Simulation summary

* SnHf$_3$O$_8$ (P2), phosphorus at the oxygen position (PO) (site 1 of 4), 1 in 16: DFT (r2SCAN) ΔE$_{sub}$ 8.94 eV
* Ni$_2$CoFe$_3$Mn$_6$ (Cm): MEAM (force field) average volume per atom 11.9 Å3/atom
* hexagonal gallium telluride (P6$_3$/mmc), sulfur at the tellurium position (STe), 1 in 16: r²SCAN+rVV10 calculated width of the largest electronic gap close to E$_F$ 0.455 eV, calculated HOMO-LUMO gap 0.455 eV [expt.: GaTe (P63/mmc): smallest direct gap = 1.45 eV (film, optical transmission)]
* Ag4Cu (P4/nmm), (101) surface, 11.3 Å film: hybrid DFT (HSE06) density of states N(E) averaged over approximately E$_F$ ± 0.2 eV 0.232 states/eV per atom
* Ir$_2$MnHf$_3$ (P4/mmm): PET-OMat-S (machine-learned potential) (remark: without LO-TO splitting) highest optical phonon frequency at Γ 222 cm⁻¹
* ZnNiRhTa (I-4m2): DFT-PBEsol density of states N(E) averaged over approximately E$_F$ ± 0.2 eV 0.541 states/eV per atom, average Fermi velocity 1.762 10⁵ m/s, modulus of rigidity (Hill average) 67.48 GPa, Young's modulus (Voigt–Reuss–Hill average) 184.1 GPa, elastic stiffness c11 252.4 GPa, elastic stiffness c12 220.3 GPa
* AgPbI3 (Cmc21), sheet, 1 layer: r²SCAN+D3(BJ) CBM depth below vacuum 3.64 eV
* AlPt$_5$ (P4/mmm), (101) surface, 10.8 Å film: rev-vdW-DF2 calculated energy gap 0.00 eV
* TlHg (Pm-3m), (110) surface, 13.3 Å film: vdW-DF density of states N(E) averaged over approximately E$_F$ ± 0.2 eV 0.515 states/eV per atom
* BeCd2O3 (Cmc21), (110) surface, 10.0 Å film: r²SCAN+D3(BJ)-ATM CBM depth below vacuum 4.87 eV
* In$_2$ZnPt$_9$ (P4/mmm), neutral platinum antisite on the indium site (PtIn), 24-atom cell: DFT (r2SCAN) mean radial shift ⟨Δr⟩ of the defect's first neighbours (negative if inward) -0.022 angstrom, maximum host-atom displacement Δr$_{max}$ 0.049 angstrom
* Pd$_3$Fe (I4/mmm): DFT (r2SCAN) unit-cell edge length a 3.872 angstrom, lattice constant c 15.35 angstrom
* Ga$_2$CoTi (Cmcm), (001) surface, 9.2 Å film: DFT-PBEsol workfunction 4.31 eV
* Ir$_2$Sc$_3$Mg (P4/mmm), cadmium at the magnesium position (CdMg), 1 in 4: DFT (r2SCAN) unit-cell edge length a 3.135 angstrom, mean dopant-site bond length (CN = 12) 3.253 angstrom, relative change in volume per atom -1.523 %
* Ga6N5As (Cm), neutral N vacancy (site 3 of 5), 24-atom cell: hybrid DFT (HSE06) density of states N(E) averaged over approximately E$_F$ ± 0.4 eV 0.121 states/eV per atom
* GeSi7 (Pmn21), neutral Ge vacancy, 32-atom cell: hybrid DFT (HSE06) calculated HOMO-LUMO gap 0.000 eV
* Fe3Al2Si3 (P-1), Ru substituting for Al (15-fold site), 1 in 8: DFT (r2SCAN) unit-cell edge length a 4.551 angstrom, cell length b 6.263 angstrom, lattice constant c 7.412 angstrom, mean dopant-site bond length (CN = 15) 2.747 angstrom, relative change in volume per atom 0.006 %
* Hf$_2$CN (P4/nmm), (100) surface, 4.8 Å film: r²SCAN+SOC calculated energy gap 0.00 eV
* TlRuTeO$_6$ (P312): hybrid DFT (HSE06) maximum atom-resolved spin moment 1.159 μB
* InPt$_8$ (I4/mmm), (100) surface, 4.2 Å film: HSE12s (remark: doubtful: it includes the strain energy of another functional's geometry) specific surface energy 2.13 J m⁻²
* ZrTl$_2$Br$_6$ (R-3), two-dimensional (2D) nanosheet, 1 layer: DFT (LDA) CBM depth below vacuum 4.33 eV
* CdZn2SeTe2 (I-4m2): DFT (LDA) (remark: doubtful: it includes the strain energy of another functional's geometry) formation enthalpy -0.41 eV per atom
* Ta8Zn (I4/mmm), neutral O interstitial, 27-atom cell, Zn-rich: SOGGA (remark: doubtful: it includes the strain energy of another functional's geometry) ΔE$_f$ -3.85 eV
* PdTiHf$_5$Sb (Pmm2): DFT (r2SCAN) formation enthalpy -0.30 eV per atom